First-principles data

WZnO4 in P2/c, No. 13; a hybrid's calculation of manganese's light (HSE06 ΔSCF on r2SCAN+U's structure, scaled to measurement); Mn²⁺ photoluminescence (PL) energy 1.679 eV
CaLaPt in P4/mmm, neutral La vacancy; r2SCAN; total magnetic moment difference (cell with one vacancy minus perfect cell) 0.00 μB
WVAsP(101) in Pmn2_1, No. 31; r2SCAN+rVV10; surface energy 1.87 J/m2
ThAg2Cd in Fm-3m, (110) surface; the study of adsorption in HSE06 (starting from r2SCAN's structures); E_ads of CO (HSE06) -1.99 eV
Ho6As5Br in C2/m, No. 12; r2SCAN; mean atomic volume 24.1 Å³/atom
CoScSi in P-62m, No. 189; PBEsol; net magnetization 0.00 μ_B/atom
zinc-blende CdSe in F-43m, neutral Cd vacancy, Cd-rich; r2SCAN+rVV10; formation energy E_f 3.79 eV
SnCdLi2S4 in Pmn2_1, No. 31; r2SCAN; self-trapped hole (STH) level above Ev 0.77 eV; hole self-trapping energy 0.11 eV
Ga3Au3Ca in P2_1/m, No. 11; r2SCAN; mean atomic volume 19.2 Å³/atom
TiAs2O7 in C2/c, No. 15; r2SCAN; net magnetization 0.00 μ_B/atom
Ni2GeO4 in Fd-3m, (100) surface; r2SCAN (remark: may be polar); surface energy 1.49 J/m2
PdTa(001) in P4/nmm, No. 129; r2SCAN (remark: on (001), C next to Pd, H to Pd and Ta); final-state energy for CH4 dissociation onto adjacent sites (r2SCAN) 0.61 eV
Ba2CdS3 in Pnma; HSE06; calculated smallest direct gap 3.16 eV; bandgap calculated with spin–orbit coupling (SOC) 3.14 eV
Zn5Nb in Cmmm, No. 65; r2SCAN; mean atomic volume 14.7 Å³/atom
HgK6S4 in P6_3mc, No. 186; DD-RSH-CAM with spin-orbit coupling; calculated VBM–CBM gap 3.81 eV
antiperovskite Ca3GeN; r2SCANh (remark: the magnetic order is undecided); net magnetization 0.13 μ_B/atom